CsAuHg [Imm2] by r2SCAN meta-GGA -> formation energy per atom -0.26 eV per atom
yttrium iron garnet (YIG) by r2SCAN+U -> formation energy per atom -2.58 eV per atom; vs measured: formation enthalpy -4980 kJ/mol (cubic garnet, powder, 298 K, oxide melt drop solution calorimetry)
Np2P [P-3m1] by DFT (PBE) -> formation energy per atom -0.81 eV per atom
Tl₂FeAlO₄ [I4̄] by r2SCAN+U -> formation energy per atom -1.82 eV per atom
CaFe2O4-type BaGd₂O₄ by HSE06 hybrid DFT -> formation energy per atom -3.29 eV per atom
CsLiZnO₂ [I4̄m2] by r2SCAN meta-GGA -> formation energy per atom -1.67 eV per atom
Au₁₂S₃Br₄ [Fmm2] by r2SCAN+rVV10 -> formation energy per atom -0.03 eV per atom
HfOsB [P-62m] by r2SCAN meta-GGA -> formation energy per atom -0.77 eV per atom
Be₂B₂O₃ [I4₁/amd] by r2SCAN meta-GGA -> formation energy per atom -1.94 eV per atom
MnVO4 [P21/c] by r2SCAN meta-GGA -> formation energy per atom -2.33 eV per atom
YAgSe₂ [P2₁2₁2₁] by r2SCAN meta-GGA -> formation energy per atom -1.43 eV per atom
Mn₅Co₈Al₃ [C2/m] by r2SCAN meta-GGA -> formation energy per atom -0.30 eV per atom
lanthanum tristannide (LaSn₃) [P6₃/mmc] by DFT (PBE) -> formation energy per atom -0.52 eV per atom; vs measured: LaSn3 (Pm-3m): formation enthalpy -253.6 kJ/mol
Na₂LiAs [P6₃/mmc] by r2SCAN meta-GGA -> formation energy per atom -0.65 eV per atom
Ca2BC2N2(CN) [P1] by r2SCAN+rVV10 -> formation energy per atom -0.38 eV per atom
Na₂LiAl(BO₃)₂ [P3̄m1] by r2SCAN meta-GGA -> formation energy per atom -2.56 eV per atom